Calculated properties

At the SevenNet-0 (machine-learned potential) level, the (100) surface of CaCu2O3 (space group Pmmn) (8.1 Å film) shows a surface energy σ of 0.54 J/m2.

At the LDA level, the (1 0 0) facet of AlRh₂Ti (space group #139) (t_film = 4.1 Å) (remark: doubtful: it includes the strain energy of another functional's geometry) shows a surface energy σ of 2.54 J/m2.

At the HISS level, the (10-10) facet of Ir₃Ti (space group #194) (t_film = 9.5 Å) (remark: doubtful: it includes the strain energy of another functional's geometry) shows a surface energy σ of 3.10 J/m2.

According to HSE06, Au₁₅GaCa₁₂ (space group #148) has a N(E) within ~0.4 eV of E_F of 0.374 states/eV per atom.

According to HISS, the (11-20) facet of ZnNiY₂O₆ (space group #148) (t_film = 5.4 Å) has a calculated band gap of 2.60 eV.

According to LDA, the (11-20) facet of ZnMgLi₂N₂ (space group #160) (t_film = 8.7 Å) has an IP of 4.17 eV.

According to r2SCAN+rVV10+SOC, BiAs3S6 (space group P21/m) has a hole effective mass (harmonic mean over directions) of 0.787 m₀.

According to PBEsol, Ni₃Fe₂Mn (space group #123) has a formation energy of -0.02 eV/atom.

At the PET-OMat-S (machine-learned potential) level, the (1 0 0) facet of UAsTe (space group #129) (t_film = 8.1 Å) shows a surface energy σ of 0.79 J/m2.

According to HSE06, the (100) surface of Sr2ScO3Cl (space group P4/nmm) (10.2 Å film) has an average nearest-neighbor distance of 2.276 angstrom, a slab thickness d between the centres of the outermost atoms of 8.533 angstrom and a minimum distance between any two atoms of 1.949 angstrom.

Experimentally, SrS2 (C2/c) has a band gap of 2.47 eV (nanostructure, diffuse reflectance). At the HISS level, N_S in SrS₂ (space group #15) (1/16 substitution) shows a calculated largest spacing between adjacent energy levels near the Fermi level of 2.400 eV, a calculated occupied-unoccupied gap of 2.400 eV, a total spin moment per cell of 1 μB and a largest local magnetic moment (spin contribution) of 0.501 μB.

At the PBEsol level, Al_Ga⁰ (site 3 of 5) in AlGa₇Sb₈ (space group #25) (supercell size: 32 atoms, reference: pure elements) shows a defect formation energy of 0.02 eV.